When LaYO3 (lanthanum yttrium oxide) (P3m1) ((11-20) plane strained biaxially by -2.4%) is calculated with PBE (remark: without LO-TO splitting), the highest zone-center phonon is 491 cm-1. When InGaSe2 (P4/mmm) ((001) plane strained biaxially by +4.5%) is calculated with PBEsol (remark: without LO-TO splitting), the highest zone-center phonon is 184 cm-1. When CdHgZnTe3 (P3m1) is calculated with PET-OMAD-S (machine-learned potential) (remark: without LO-TO splitting), the highest zone-center phonon is 179 cm-1. We ran PET-OMat-S (machine-learned potential) on YTiO3 (Pm-3m) (remark: without LO-TO splitting) and found that its highest zone-center phonon is 676 cm-1. When YTiO3 (Pnma) is measured, the highest zone-centre phonon is 650 cm⁻¹ (single crystal, 80 K, polarized Raman scattering). When Cd4SSeTe2 (Pm) (at 4 GPa) is calculated with MACE-MPA-0 (machine-learned potential) (remark: without LO-TO splitting), the highest zone-center phonon is 264 cm-1. We ran PET-OMat-S (machine-learned potential) on MgRuAs2 (R3m) (remark: without LO-TO splitting) and found that its highest zone-center phonon is 271 cm-1. We ran SevenNet-0 (machine-learned potential) on SiGe (Imm2) ((001) plane strained biaxially by +1%) (remark: without LO-TO splitting) and found that its highest zone-center phonon is 384 cm-1. When Si0.5Ge0.5 (diamond-type random alloy, Fd-3m) is measured, the highest zone-centre phonon is 490 cm⁻¹ (film, 300 K, Raman scattering). When Zn2PBr (P3m1) is calculated with PBE+D3(BJ) (remark: without LO-TO splitting), the highest zone-center phonon is 353 cm-1. We ran SevenNet-l3i5 (machine-learned potential) on CsKSn2Cl6 (P4/mmm) (remark: without LO-TO splitting) and found that its highest zone-center phonon is 215 cm-1. We ran PET-OMat-S (machine-learned potential) on AlGaN2 (R3m) (remark: without LO-TO splitting) and found that its highest zone-center phonon is 693 cm-1. When LaScO3 (lanthanum scandate) (I4/mcm) is calculated with SevenNet-0 (machine-learned potential) (remark: without LO-TO splitting), the highest zone-center phonon is 709 cm-1. When In2SeS (P-6m2) is calculated with PBE+D3(BJ) (remark: without LO-TO splitting), the highest zone-center phonon is 273 cm-1.